DFT-LDA predicts that orthorhombic HfZr₃N₄ in Cmmm has an electronic density of states near the Fermi level (within about 0.2 eV) of 0.339 states/eV per atom.
r²SCAN gives orthorhombic Ti₃GeO₄ in Imm2 an electronic density of states near the Fermi level (within about 0.2 eV) of 0.455 states/eV per atom.
WC predicts that cubic Zr₃ScN in Pm-3m (pressurized to 1.5 GPa) has an electronic density of states near the Fermi level (within about 0.2 eV) of 0.907 states/eV per atom.
GGA-PBE gives antiperovskite Mn₃GaC an electronic density of states near the Fermi level (within about 0.2 eV) of 0.786 states/eV per atom, a spin polarisation in the vicinity of the Fermi level of -39.97 %, a maximum local spin moment of 1.417 Bohr magnetons, a ħω_p (directional average) of 3.389 eV and an orientationally averaged ρλ figure of merit of 11.62 10⁻¹⁶ Ω m². In experiments on it, the ordered moment is 1.54 μB (powder, for Mn, 150 K, neutron diffraction).
AM05 predicts that rhombohedral BaLaSn₂O₆ in R32 has an electronic density of states near the Fermi level (within about 0.2 eV) of 0.107 states/eV per atom.
GGA-PBEsol gives CoAgGe2 in Pmn21 an electronic density of states near the Fermi level (within about 0.2 eV) of 0.401 states/eV per atom.
DFT-LDA predicts that hexagonal CdIn₂GeO₆ in P-6m2 (pressurized to 10 GPa) has an electronic density of states near the Fermi level (within about 0.2 eV) of 0.087 states/eV per atom.
r²SCAN gives cubic LaPbAlNbO₆ in F-43m (pressurized to 10 GPa) an electronic density of states near the Fermi level (within about 0.2 eV) of 0.502 states/eV per atom.
vdW-DF predicts that monoclinic Y₄BiAsO₄ in C2/m has an electronic density of states near the Fermi level (within about 0.2 eV) of 0.144 states/eV per atom.
revPBE predicts that hexagonal CoCuIn₂ in P-6m2 (pressurized to 9 GPa) has an electronic density of states near the Fermi level (within about 0.2 eV) of 0.652 states/eV per atom, a spin polarisation in the vicinity of the Fermi level of -27.06 % and a maximum local spin moment of 0.733 Bohr magnetons.
GGA-PBE gives rhombohedral NaSmS₂ in R-3m an electronic density of states near the Fermi level (within about 0.2 eV) of 1.692 states/eV per atom, a Fermi velocity averaged over the Fermi surface of 0.622 10⁵ m/s, a spin polarisation in the vicinity of the Fermi level of 100 % and a maximum local spin moment of 5.245 Bohr magnetons.
GFN1-xTB (tight binding) predicts that trigonal Ge₄SnC₃ in P3m1 (+1% isotropic strain within the (0001) plane) has an electronic density of states near the Fermi level (within about 0.2 eV) of 0.131 states/eV per atom, a strain energy Es of 1.991 meV/atom and an avg. in-plane stress (+ = tension) of 2.015 GPa.
GGA-PBEsol predicts that orthorhombic MoGa₄ in Immm (pressurized to 2 GPa) (remark: doubtful) has an electronic density of states near the Fermi level (within about 0.2 eV) of 0.232 states/eV per atom.
PBEsol+D3(BJ) gives AlBP2 in P-3m1 an electronic density of states near the Fermi level (within about 0.2 eV) of 0.314 states/eV per atom.
GGA-PBE gives L12-ordered CuPt₃ an electronic density of states near the Fermi level (within about 0.2 eV) of 0.857 states/eV per atom.
GGA-PBEsol predicts that Y3TiO6 in P-62m (+1.5% biaxial strain in the (0001) plane) has an electronic density of states near the Fermi level (within about 0.2 eV) of 0.458 states/eV per atom, a spin polarisation in the vicinity of the Fermi level of 69.97 %, a maximum local spin moment of 0.499 Bohr magnetons, a strain energy Es of 3.118 meV/atom and an avg. in-plane stress (+ = tension) of 2.137 GPa.